crystal; symmetry; case; functional; remark; volume [A^3/atom]; experimental value
TaNbRu; I4mm; -; r2SCAN+SOC; -; 17; -
CsMgAs; P4/nmm, No. 129; -; PET-OMAD-S (machine-learned potential); -; 30; -
YAlO₃; Imma, No. 74; -; r2SCAN+D3(BJ)-ATM; -; 10; YAlO3 (P63/mmc): volume = 12.34 Å³/atom (diffraction)
Cd₅S₄Se; Imm2, No. 44; -; DFT (PBEsol); -; 25; -
2H-NbSe₂; P6₃/mmc, No. 194; +4.5% biaxial strain in the (0001) plane; r2SCAN+rVV10; -; 24; unstrained NbSe2 (P63/mmc): volume = 21.44 Å³/atom (diffraction)
Ba₄AsSe₂Br; P2/m, No. 10; -; r2SCAN meta-GGA; -; 37; -
Ta2Nb2Fe; I4/mmm; -; DFT (PBEsol); doubtful: it relaxed to a cell whose proportions differ from the given one's by over 8%; 16; -
BaSr₂S₃; P-3m1, No. 164; -; r2SCAN meta-GGA; -; 29; -
Sr2N2Cl; C2/c; -; DFT (PBEsol); -; 19; -
Si₄C₃Ge; P-43m, No. 215; +3% biaxial strain in the (001) plane; MACE-MPA-0 (machine-learned potential); -; 13; -
TaV₂SiC₄; P3m1, No. 156; at 4.5 GPa; PET-OMat-S (machine-learned potential); -; 12; -
SrLaCu₂Sb₂; P-3m1, No. 164; -; r2SCAN meta-GGA; -; 25; -
Sc₂PdSi₂; P4/mbm, No. 127; -; DFT (PBEsol); -; 17; -
SnWMoS₆; Cm, No. 8; +1% uniaxial strain along [010]; SCAN+rVV10; -; 20; -
BaBi₂Al₂O₇; R32, No. 155; +0.75% biaxial strain in the (0001) plane; MACE-MPA-0 (machine-learned potential); -; 19; -
yavapaiite-type BaGeP₂O₈; -; -; CHGNet 0.3.0+D3(BJ) (machine-learned potential); -; 13; volume = 12.95 Å³/atom (293 K, diffraction)
cristobalite-type PNO; I2₁2₁2₁, No. 24; -1.6% uniaxial strain along [100]; PBEsol+D3(BJ); -; 12; -
Sc₆Zn₂HgAl₃; Cmmm, No. 65; -; r2SCAN meta-GGA; -; 19; -
Sn7Si; R3m; +1.5% biaxial strain in the (11-20) plane; r2SCAN meta-GGA; -; 34; -
Ta₆NiPt₃; Amm2, No. 38; -; EAM (force field); -; 17; -
Ge3As4; Fd-3m; -; PET-OMat-S (machine-learned potential); -; 23; -
SnPb₂Si; R3m, No. 160; -; r2SCAN meta-GGA; -; 34; -
M-type YTaO₄; -; at 3 GPa; HSE06 hybrid DFT; -; 12; YTaO4 (P2/c) at ambient pressure: volume = 12.21 Å³/atom (diffraction)
Al4PAsSb2; Amm2; -; DFT-LDA; -; 25; -